DFT results

According to PET-OMat-S (machine-learned potential), MgZn2S2Te (P3m1) has a formation energy of -0.85 eV per atom.

According to GGA-PBEsol, AlB2-type scandium diboride (+1.5% [0001] uniaxial strain) has a lattice constant a of 3.122 Å, a lattice constant c of 3.541 Å, a density of 3.697 g/cm³, a mean distance to the nearest neighbour of 2.044 Å, a shortest distance from Sc to its first shell of neighbours of 2.527 Å and a longest distance from Sc to its first shell of neighbours of 2.527 Å. Measurements on unstrained ScB2 (P6/mmm) find a = 3.142, c = 3.508 Å (single crystal, 213 K, single-crystal X-ray diffraction) and a density of 3.667 g/cm³ (X-ray density).

According to GGA-PBEsol, ordered GaP$_{0.8}$Sb$_{0.2}$ (No. 119) has a lowest optical phonon at the zone centre (negative if imaginary) of 51.16 cm⁻¹.

According to DFT-LDA, ScNi$_{4}$Cu (No. 216) (at p = 6 GPa) has a lowest optical phonon at the zone centre (negative if imaginary) of 107.7 cm⁻¹.

At the GGA-PBEsol level, CaZn$_{5}$O$_{6}$ (No. 157) (remark: doubtful: two programs disagree under PBEsol) shows a lattice thermal conductivity along the c axis at 300 K of 13.26 W/(m K).

According to HSE, RhSn$_{2}$ (No. 225) (+1% biaxial strain parallel to (001)) has a volume of 21.2 Å³ per atom. Measurements on unstrained RhSn2 (I4/mcm) find a volume of 19.25 Å³/atom (diffraction).

At the r²SCAN level, AlB2-type hafnium diboride (No. 191) (+2.25% biaxial strain parallel to (10$\bar{1}$0)) shows a lowest optical phonon at the zone centre (negative if imaginary) of 407.5 cm⁻¹.

At the GGA-PBEsol level, Al4GaP3Se3 (Pmm2) (remark: doubtful) shows a static dielectric constant of 10.3.

According to optPBE-vdW, Fr$_{2}$MoAgI$_{6}$ (No. 225) (remark: without LO-TO splitting) has a highest zone-center phonon frequency of 160 cm⁻¹.

According to HSE, Au2HgSiS3Te (Cm) (+2.25% biaxial strain in the (001) plane) has a calculated smallest direct gap of 1.073 eV, an energy relative to the unstrained cell of 3.114 meV/atom and a mean in-plane stress, positive in tension of 0.788 GPa.

At the PBEsol+SOC level, EuMoCoP$_{2}$ (No. 119) (fixed EuFeCoP$_{2}$ cell) shows a net magnetic moment of 1.37 μB per atom.

At the r²SCAN level, In$_{2}$PtAg (No. 123) shows a density of states within about 0.2 eV of the Fermi level of 0.275 states/eV per atom, a Drude plasma energy (mean over directions) of 6.878 eV, a Drude plasma energy (in the basal plane) of 6.747 eV, a Drude plasma energy (along c) of 7.134 eV, a resistivity times mean free path, ρλ (mean over directions) of 12.64 10⁻¹⁶ Ω m² and a resistivity times mean free path, ρλ (in the basal plane) of 13.24 10⁻¹⁶ Ω m².

According to MS-PBEl, ordered Ga$_{0.75}$Al$_{0.25}$Sb$_{0.25}$As$_{0.75}$ (No. 6) has a formation energy of -0.31 eV per atom.

According to HSE, Hf$_{2}$CO (No. 123) has a formation energy of -1.68 eV per atom.

At the HSE level, ordered Ga$_{2.5}$Al$_{1.5}$N$_{3}$As (No. 156) shows a density of states within about 0.4 eV of the Fermi level of 0.074 states/eV per atom.

At the HSE level, CuAgZnSiS$_{4}$ (No. 82) shows a mean electron effective mass of 0.24 electron masses.